Simulation summary

With MACE-MPA-0 (machine-learned potential), we obtain for ScZnInO4 [R3m] an arithmetic mean of the Voigt and Reuss shear moduli of 50.07 GPa, a Young's modulus E in the Hill approximation of 133.6 GPa, a stiffness matrix element C11 of 218.6 GPa, a stiffness matrix element C12 of 130.8 GPa, a stiffness matrix element C13 of 79.54 GPa and a stiffness matrix element C33 of 204.5 GPa.
In experiments on bulk SiO2 (P42/mnm), the optical gap is 8.75 eV (single crystal, 290 K, optical absorption threshold). Calculations on a (100)-oriented surface of silica [Pna21] (5.1 Å slab) with r2SCAN meta-GGA yield a theoretical direct band gap of 6.371 eV.
With DFT (PBEsol), we obtain for a (001)-oriented film of Mg2Zn (approximately 14 Å thick) a work function φ of 3.45 eV.
Calculations on Hf2ZrN4 [Fd-3m] with DFT (PBEsol) yield a hole effective mass mh* harmonically averaged over directions of 0.597 m0 and an alloy formation enthalpy from the Fd-3m parent compounds Hf3N4 and Zr3N4 of -14.68 meV/atom.
With DFT (PBEsol), we obtain for a (11-20)-oriented surface of AgGaNBr [R3m] (6.7 Å slab) an electron affinity of 4.87 eV.
Measurements on Bi2Se2Te (alloy, R-3m) find a band gap of 0.25 eV (ARPES at 10-80 K). With HSE06@PBE, we obtain for tetradymite-type Bi2Se2Te a theoretical direct band gap of 0.944 eV.
Calculations on a N atom occupying an O lattice site (NO) in lanthanum oxide [P6/mmm] (1 in every 18 substituted) with PW91 yield a theoretical E_LUMO − E_HOMO of 0.622 eV.
Calculations on SrCaPt2Cd [Imm2] with DFT (PBE) (remark: doubtful: it includes the strain energy of another functional's geometry) yield an E_f of -0.72 eV per atom.
With DFT (PBEsol), we obtain for ScLa2FeO6 [R-3] (remark: not the ground state; doubtful) a net magnetization of 0.50 μB/atom.
Calculations on neutral H at an interstitial site (H_{i}) in Hg3Zn3SeTe5 [P3m1] (36-atom host supercell, chemical potentials taken from the elemental phases) with WC (remark: doubtful: it includes the strain energy of another functional's geometry) yield an energy of formation of 1.44 eV.
With r2SCAN meta-GGA, we obtain for a Ga atom occupying a Ni lattice site (GaNi) in PtNiAl2 [Pmn21] (Ga doping level: 25%) a density of states N(E) averaged over approximately EF ± 0.4 eV of 0.316 states/eV per atom.
Calculations on a sheet of InGaS2 [P63mc] (1 layer) with HSE06@PBE yield a theoretical direct band gap of 2.947 eV.